First-principles data

Calculations on VRuPdAu [Pmmm] with r2SCAN (remark: doubtful; without LO-TO splitting) yield a highest zone-center phonon frequency of 211 cm-1.
With r2SCAN, we obtain for Rb$_{3}$Li$_{2}$I$_{5}$ [Immm] (remark: without LO-TO splitting) a highest zone-center phonon frequency of 304 cm-1.
Calculations on MgAu$_{5}$ [P$\bar{6}$2m] with PET-OMat-S (machine-learned potential) (remark: without LO-TO splitting) yield a highest zone-center phonon frequency of 209 cm-1.
Experimentally, GaSe (ε, P-6m2) has a highest zone-centre phonon of 308 cm⁻¹ (298 K, A1' mode, Raman). Calculations on gallium monoselenide [Pnnm] with PBEsol (remark: without LO-TO splitting) yield a highest zone-center phonon frequency of 293 cm-1.
Calculations on FeRu3Ga12 [Amm2] (+2.4% biaxial strain in the (001) plane) with r2SCAN (remark: without LO-TO splitting) yield a highest zone-center phonon frequency of 337 cm-1.
Calculations on Sr$_{2}$AlVO$_{6}$ [Fm$\bar{3}$m] with PET-MAD-S 1.6 (machine-learned potential) (remark: without LO-TO splitting) yield a highest zone-center phonon frequency of 813 cm-1.
Calculations on Mg3Sc2Ru [P4/mmm] with r2SCAN (remark: without LO-TO splitting) yield a highest zone-center phonon frequency of 295 cm-1.
With PBEsol, we obtain for lanthanum indium oxide [P6$_{3}$/mmc] (remark: without LO-TO splitting) a highest zone-center phonon frequency of 619 cm-1.
Calculations on OsInOCl$_{4}$ [C2/m] with rVV10 (remark: without LO-TO splitting) yield a highest zone-center phonon frequency of 780 cm-1.
Calculations on InGaSTe$_{2}$ [Cc] with PBEsol (remark: without LO-TO splitting) yield a highest zone-center phonon frequency of 358 cm-1.
With HSE06, we obtain for Ag5Al [P4/mmm] (remark: without LO-TO splitting) a highest zone-center phonon frequency of 230 cm-1.
With CHGNet 0.3.0 (machine-learned potential), we obtain for Ta2Li [P21/m] (at 15 GPa) (remark: doubtful: it relaxed to a cell whose proportions differ from the given one's by over 8%; without LO-TO splitting) a highest zone-center phonon frequency of 428 cm-1.
With r2SCAN, we obtain for tetragonal Ba2 F1 H1 I2 [P-4m2] (+0.8% [110] uniaxial strain) (remark: without LO-TO splitting) a highest zone-center phonon frequency of 774 cm-1.
With PBEsol, we obtain for MgP2 [Pna21] (remark: without LO-TO splitting) a highest zone-center phonon frequency of 463 cm-1.
With r2SCAN, we obtain for MnFe$_{2}$Co$_{3}$ [P4/mmm] (-1.2% isotropic strain within the (110) plane) (remark: without LO-TO splitting) a highest zone-center phonon frequency of 335 cm-1.
Calculations on CsRb$_{2}$Ir$_{3}$S$_{6}$ [Cm] (-2% isotropic strain within the (001) plane) with PET-MAD-S 1.6+D3(BJ) (machine-learned potential) (remark: without LO-TO splitting) yield a highest zone-center phonon frequency of 355 cm-1.
Experimentally, unstrained ZnS (F-43m) has a highest zone-centre phonon of 276.9 cm⁻¹ (inelastic neutron scattering at room temperature). With HSE06, we obtain for ZnS [R3m] (+1.5% biaxial strain in the (0001) plane) (remark: without LO-TO splitting) a highest zone-center phonon frequency of 334 cm-1.
With EAM (force field), we obtain for Pt8Pd [I4/mmm] (remark: without LO-TO splitting) a highest zone-center phonon frequency of 170 cm-1.
With HISS, we obtain for Au$_{2}$AgZn [P4/mmm] (under 9 GPa) (remark: without LO-TO splitting) a highest zone-center phonon frequency of 195 cm-1.
Calculations on FeB2 [P63/mmc] with r2SCAN (remark: without LO-TO splitting) yield a highest zone-center phonon frequency of 762 cm-1.
With HSEsol, we obtain for GdCuOSe [P4/nmm] (remark: without LO-TO splitting) a highest zone-center phonon frequency of 517 cm-1.
Calculations on Sn$_{2}$PbSi [R3m] (using the Sn$_{2}$GeSi cell parameters) with PET-OMAD-S (machine-learned potential) (remark: without LO-TO splitting) yield a highest zone-center phonon frequency of 365 cm-1.
Calculations on BeCu2SnTe4 [I-4] with r2SCAN (remark: without LO-TO splitting) yield a highest zone-center phonon frequency of 420 cm-1.
With PBEsol, we obtain for V$_{4}$GaPb [P4/mmm] (remark: without LO-TO splitting) a highest zone-center phonon frequency of 340 cm-1.
With MACE-MPA-0 (machine-learned potential), we obtain for VGa [Cmcm] (using the TaGa cell parameters) (remark: without LO-TO splitting) a highest zone-center phonon frequency of 205 cm-1.
With r2SCAN, we obtain for MgZnTe2 [I-42d] (+1% biaxial strain in the (110) plane, other dimensions held) (remark: without LO-TO splitting) a highest zone-center phonon frequency of 254 cm-1.
With r2SCAN, we obtain for Sc2SSe2 [Immm] (remark: without LO-TO splitting) a highest zone-center phonon frequency of 296 cm-1.
Calculations on B$_{2}$NP [P$\bar{4}$m2] (under 2 GPa) with optB86b-vdW (remark: without LO-TO splitting) yield a highest zone-center phonon frequency of 907 cm-1.
Calculations on BaAu$_{3}$Si [R3m] with HSE12s (remark: without LO-TO splitting) yield a highest zone-center phonon frequency of 300 cm-1.
With SevenNet-l3i5 (machine-learned potential), we obtain for La$_{2}$MgZnN [P4/mmm] (under 4.5 GPa) (remark: without LO-TO splitting) a highest zone-center phonon frequency of 467 cm-1.
With PBEsol, we obtain for zircon-type BTaO$_{4}$ (remark: without LO-TO splitting) a highest zone-center phonon frequency of 986 cm-1.
As measured, NiMoO4 (P2/c) has a highest zone-centre phonon of 852 cm⁻¹ (polycrystal, 295 K, Raman spectroscopy). Calculations on wolframite-type nickel(II) molybdate with MACE-MPA-0+D3(BJ) (machine-learned potential) (remark: not the ground state; without LO-TO splitting) yield a highest zone-center phonon frequency of 815 cm-1.